Simulation summary

zincblende Sn<sub>0.5</sub>Ge<sub>0.5</sub> was studied in r²SCAN (remark: doubtful: it includes the strain energy of another functional's geometry), where its formation energy equals 0.03 eV atom⁻¹.
Within PBEsol, lutetium scandium tantalum oxide (Lu<sub>2</sub>ScTaO<sub>7</sub>) (Ama2, #40) is found to have a formation energy of -3.43 eV atom⁻¹.
AsGa<sub>3</sub>PSb (P3m1, #156) was studied in PBE, where its formation energy equals -0.26 eV atom⁻¹.
tantalum tungsten carbide (Ta<sub>3</sub>W<sub>3</sub>C<sub>5</sub>) (Cm, #8) was studied in revPBE (remark: doubtful: it includes the strain energy of another functional's geometry), where its formation energy equals -0.28 eV atom⁻¹.
A 2D sheet of Se<sub>3</sub>TeTiW was studied in PBE, where its formation energy equals -0.59 eV atom⁻¹.
the Co-Ru-Cu-Al compound CoRuCu<sub>2</sub>Al<sub>8</sub> (I4/mmm, #139) was studied in PW91 (remark: doubtful: it includes the strain energy of another functional's geometry), where its formation energy equals -0.27 eV atom⁻¹.
NbPS (Immm) was studied in PBEsol, where its formation energy equals -0.95 eV atom⁻¹.
Ge<sub>2</sub>Li<sub>8</sub>O<sub>7</sub>S (Pm, #6) was studied in vdW-DF, where its formation energy equals -1.95 eV atom⁻¹.
tin fluoride (SnF<sub>2</sub>) (Fm-3m, #225) was studied in SevenNet-l3i5 (machine-learned potential), where its formation energy equals -2.25 eV atom⁻¹. As measured, SnF2 (C2/c) has a formation enthalpy of -648.5 kJ/mol (298.15 K).
Within PBEsol, HfO<sub>8</sub>SiSn<sub>2</sub> (Pmmm, #47) is found to have a formation energy of -2.29 eV atom⁻¹.
the Ni-Cu-Al compound NiCuAl (I4mm, #107) was studied in LDA (remark: doubtful: it includes the strain energy of another functional's geometry), where its formation energy equals -0.35 eV atom⁻¹.
Within MACE-MPA-0 (machine-learned potential), ordered Sn<sub>0.0625</sub>Si<sub>0.4375</sub>Ge<sub>0.5</sub> (F-43m, #216) is found to have a formation energy of 0.05 eV atom⁻¹.
Within SevenNet-0 (machine-learned potential), a 2D sheet of niobium tungsten sulfide (NbWS<sub>4</sub>) (Cm, #8) (layer number N = 1) (remark: doubtful: it includes the strain energy of another functional's geometry) is found to have a formation energy of -0.94 eV atom⁻¹.
ordered CdI<sub>1.5</sub>Cl<sub>0.5</sub> (R-3m, #166) was studied in SevenNet-l3i5+D3(BJ) (machine-learned potential), where its formation energy equals -0.93 eV atom⁻¹.
Within optB88-vdW, theta-Al<sub>2</sub>O<sub>3</sub> (remark: doubtful: it includes the strain energy of another functional's geometry) is found to have a formation energy of -3.38 eV atom⁻¹. In the lab, Al2O3 (phase not stated) shows a formation enthalpy of -1676 kJ/mol (298.15 K).
the Ta-W compound TaW (Cmmm, #65) was studied in PBEsol (remark: doubtful: it includes the strain energy of another functional's geometry), where its formation energy equals -0.05 eV atom⁻¹.
magnesium aluminum silicide (Mg<sub>3</sub>AlSi<sub>8</sub>) (R-3m, #166) was studied in WC, where its formation energy equals 0.05 eV atom⁻¹.
GaAlSb2 (R3m) was studied in PBE, where its formation energy equals -0.16 eV atom⁻¹.
Within r²SCAN, the Ni-Zn-Al compound NiZnAl<sub>4</sub> (I422, #97) (remark: doubtful: it includes the strain energy of another functional's geometry) is found to have a formation energy of -0.21 eV atom⁻¹.
Sr2CuO2I2 (I4/mmm) was studied in PBE+D3(BJ), where its formation energy equals -1.92 eV atom⁻¹.
ordered InSe<sub>0.5</sub>S<sub>0.5</sub> (Cm, #8) was studied in PET-OMat-S+D3(BJ) (machine-learned potential), where its formation energy equals -0.54 eV atom⁻¹.
Sn5S4Se6 (P-3m1) was studied in PBEsol+D3 (remark: doubtful: it includes the strain energy of another functional's geometry), where its formation energy equals -0.43 eV atom⁻¹.
Within PBEsol, calcium tin sulfide (CaSn<sub>3</sub>S<sub>4</sub>) (Pm-3m, #221) is found to have a formation energy of -0.91 eV atom⁻¹.
Within revPBE, NiPt (R-3m) is found to have a formation energy of -0.07 eV atom⁻¹. In the lab, NiPt (P4/mmm) shows a formation enthalpy of -19 kJ/mol (298 K, calorimetry).
Within PBEsol+D3(BJ), ordered In<sub>0.5</sub>Ga<sub>0.5</sub>Se (P-3m1, #164) (remark: doubtful: it includes the strain energy of another functional's geometry) is found to have a formation energy of -0.45 eV atom⁻¹.
Within PBEsol, GeN<sub>4</sub>Si<sub>2</sub> (P2<sub>1</sub>/m, #11) (remark: doubtful: it includes the strain energy of another functional's geometry) is found to have a formation energy of -0.85 eV atom⁻¹.
A 2D sheet of I-Cu<sub>2</sub>S<sub>4</sub>W (layer number N = 1) was studied in LDA, where its formation energy equals -0.43 eV atom⁻¹.
Within r²SCAN, ordered Rb<sub>0.5</sub>Na<sub>0.5</sub>F (P4/mmm, #123) is found to have a formation energy of -2.76 eV atom⁻¹.
LuOs2 (P63/mmc) was studied in MS2 (remark: doubtful: it includes the strain energy of another functional's geometry), where its formation energy equals -0.30 eV atom⁻¹.
L12 In<sub>3</sub>Y was studied in r2SCAN+rVV10 (remark: doubtful: it includes the strain energy of another functional's geometry), where its formation energy equals -0.56 eV atom⁻¹.
Within PBE, GeSiW (Cmmm, #65) (remark: doubtful: it includes the strain energy of another functional's geometry) is found to have a formation energy of -0.05 eV atom⁻¹.
Within PBE, MgS<sub>4</sub>SeZn<sub>4</sub> (R3m, #160) is found to have a formation energy of -0.87 eV atom⁻¹.